First-principles data

- TiHfCN [P3m1]: r²SCAN formation energy -1.29 eV per atom
- MgBNi3 [Pm-3m]: LDA formation energy -0.27 eV per atom
- TiTaVC2 [R3m]: PBE formation energy -0.62 eV per atom
- tetragonal SnSiGe<sub>2</sub> [P-4m2, #115]: rSCAN formation energy 0.08 eV per atom
- hexagonal LiGaAl [P6<sub>3</sub>/mmc, #194]: PET-OMAD-S (machine-learned potential) formation energy -0.18 eV per atom
- orthorhombic WTiC [Cmmm, #65]: PET-MAD-S 1.6 (machine-learned potential) formation energy -0.46 eV per atom
- trigonal Pt<sub>2</sub>Ga<sub>3</sub> [P-3m1, #164]: PBEsol formation energy -0.61 eV per atom
- rhombohedral Ni<sub>3</sub>Hf<sub>2</sub>S<sub>2</sub> [R-3m, #166]: PBEsol formation energy -0.61 eV per atom
- TiHfCAs [P4/mmm]: LDA formation energy -0.39 eV per atom
- cubic TiNiSi [F-43m, #216]: LDA formation energy -0.85 eV per atom
- trigonal CaMg<sub>2</sub>Sb<sub>2</sub> [P-3m1, #164]: r²SCAN (remark: doubtful: it includes the strain energy of another functional's geometry) formation energy -0.88 eV per atom
- cubic Mo<sub>3</sub>Ag [Pm-3m, #221]: r²SCAN formation energy 0.45 eV per atom
- B3N2P [I-4m2]: LDA (remark: doubtful: it includes the strain energy of another functional's geometry) formation energy -0.80 eV per atom
- orthorhombic HfZrNb<sub>2</sub>N<sub>4</sub> [Cmmm, #65]: PET-OMat-S (machine-learned potential) formation energy -1.37 eV per atom
- rhombohedral CuInS<sub>2</sub> [R-3m, #166]: PBEsol formation energy -0.38 eV per atom; vs lab value: CuInS2 (I-42d): formation enthalpy -221.7 kJ/mol
- tetragonal TiTaC<sub>2</sub> [P4/mmm, #123]: MACE-MPA-0 (machine-learned potential) formation energy -0.82 eV per atom
- hexagonal W<sub>2</sub>VN<sub>3</sub> [P-6m2, #187]: PET-OMat-S (machine-learned potential) formation energy -0.60 eV per atom
- rock-salt ZnTe [Fm-3m]: LDA formation energy -0.17 eV per atom; vs lab value: ZnTe (zincblende, F-43m): formation enthalpy -120.5 kJ/mol (298 K)
- trigonal Pd<sub>2</sub>In<sub>3</sub> [P-3m1, #164]: r²SCAN formation energy -0.56 eV per atom; vs lab value: formation enthalpy -276.2 kJ/mol (powder, 320 K, liquid-tin solution calorimetry)
- monoclinic Ba<sub>2</sub>Mg<sub>4</sub>Bi<sub>3</sub>As [Cm, #8]: PBEsol formation energy -0.70 eV per atom
- AgSn2 [Fm-3m]: PBEsol formation energy 0.00 eV per atom
- tetragonal TiSnS<sub>4</sub> [I-4, #82]: PET-OMAD-S (machine-learned potential) formation energy -0.67 eV per atom
- Al2PAs [R-3m]: PBEsol formation energy -0.30 eV per atom
- TaRhCo2 [P4/mmm]: r²SCAN (remark: doubtful: it includes the strain energy of another functional's geometry) formation energy -0.24 eV per atom